Computed values

* chalcopyrite lithium indium sulfide: HSE06 calculated E_gap 3.31 eV [experiment: LiInS2 (Pna21): band gap 3.56 eV (295 K, optical transmittance)]